First-principles data

crystal & space group & system & method & remark & result & experiment \\
\hline
YLuInSc3Pd6 & Imm2, orthorhombic & - & optPBE-vdW & - & ΔEf -0.86 eV/atom & - \\
SrZnO2 (strontium zinc oxide) & Pnma, orthorhombic & - & DFT-HSE06 & - & atomic volume 13.8 Å³ per atom & volume = 13.90 Å³/atom (diffraction) \\
W2RuCuAl4 & Pmm2, orthorhombic & neutral copper-on-tungsten antisite (12-fold site), 32-atom cell, from the pure elements & DFT-HSE06 & doubtful: it includes the strain energy of another functional's geometry & formation energy E_f -0.13 eV & - \\
SrMo6PS7 & P1, triclinic & middle pair & CHGNet 0.3.0 (machine-learned potential) & doubtful: the cell, or its vacuum, may be too small for this result & pair interaction energy E_int (negative values indicate attraction) -0.261 eV & - \\
ordered Cd0.6Zn0.4Se0.4Te0.6 & Imm2, orthorhombic & (0 1 0) facet, 8.7 Å film & DFT-r2SCAN & - & E_surf 0.29 J m⁻² & - \\
MgAu14Al & P4/mmm, tetragonal & neutral missing gold atom (site 3 of 5), 32-atom cell, from the pure elements & MACE-MPA-0 (machine-learned potential) & - & formation energy E_f 0.46 eV & - \\
TiTe2 (titanium ditelluride) & P6_3mc, hexagonal & neutral hydrogen interstitial defect, 24-atom cell & DFT (LDA) & - & N(E) within ~0.4 eV of EF 0.572 states/eV per atom & - \\
ScPtPdIn & F-43m & (110) surface, 6.9 Å film & DFT-PBEsol & - & N(E) within ~0.2 eV of EF 0.551 states/eV per atom & - \\
half-Heusler ZrPdGe & F-43m & (110) surface, 8.6 Å film & DFT-r2SCAN & - & ionization potential 3.88 eV & - \\
La3Pd & Cmcm, orthorhombic & neutral lanthanum-on-palladium antisite, 24-atom cell & DFT-HSE06 & - & N(E) within ~0.4 eV of EF 1.027 states/eV per atom & - \\
MgMoN2 & P63/mmc & Cd substituting for Mg, 1 in 8 & r2SCAN+rVV10 & doubtful: it includes the strain energy of another functional's geometry & energy of substitution 4.41 eV & - \\
In3BiS2SeTe3 & Imm2, orthorhombic & - & MACE-MPA-0 (machine-learned potential) & - & ΔEf -0.19 eV/atom & - \\
Cs2Rb2RhO4 & Cm, monoclinic & - & SCAN & doubtful: it includes the strain energy of another functional's geometry & mixing enthalpy with respect to C2/m Cs4RhO4 and C2/m Rb4RhO4 8.475 meV/atom & - \\
Ga3FeN4 & P-43m & - & DFT-HSE06 & not the ground state & highest spin moment of any atom 4.033 Bohr magnetons & - \\
Ag3Cu7 & P4/mmm, tetragonal & (1 1 0) facet, 4.0 Å film & HSE12s & doubtful & N(E) within ~0.2 eV of EF 0.237 states/eV per atom & - \\
PbAl2TiO6 & C2/c, monoclinic & (0 0 1) facet, 8.3 Å film & DFT-HSE06 & - & EA 3.07 eV & - \\
hexagonal InGaO3 & P63/mmc & - & DFT-HSE06 & - & calculated widest gap in the density of states around EF 3.254 eV; calculated HOMO-LUMO gap 3.254 eV & InGaO3 (β-Ga2O3 type, C2/m): band gap = 3.3 eV (approximate) \\
Mg14InGa & P4/mmm & Li substituting for Ga, 1 in 4 & optB88-vdW & doubtful: it includes the strain energy of another functional's geometry & energy of substitution 0.13 eV & - \\
ordered CuIn1.5Ga0.5 & P-4m2, tetragonal & tin atom occupying an indium lattice site (site 2 of 3), 1 in 12 & DFT-r2SCAN & - & unit-cell parameter a 4.371 Å; unit cell dimension c 6.184 Å; mean dopant–neighbour distance over the 4 closest atoms 2.708 Å; ΔV/V (per-atom volumes) 0.414 % & - \\
Y2SiMoO8 & C2 & neutral Y vacancy (site 1 of 2), 24-atom cell & DFT-r2SCAN & - & net spin magnetisation per cell 3 Bohr magnetons; highest spin moment of any atom 0.539 Bohr magnetons & - \\
ordered Hg0.25Zn0.75S & P-43m, cubic & cadmium atom occupying a mercury lattice site, 1 in 4 & DFT-PBEsol & - & energy of substitution -0.90 eV & - \\
Sc2S2Se & Immm & (100) surface, 14.9 Å film & DFT-HSE06 & - & calculated band gap 2.08 eV & - \\
Y8Pt3PSe4 & R-3m, rhombohedral & neutral missing selenium atom (site 2 of 2), 32-atom cell & DFT-HSE06 & - & N(E) within ~0.4 eV of EF 0.570 states/eV per atom & - \\
Mg2PdAu8 & C2/m, monoclinic & - & r2SCAN+SOC & - & N(E) within ~0.4 eV of EF 0.274 states/eV per atom & - \\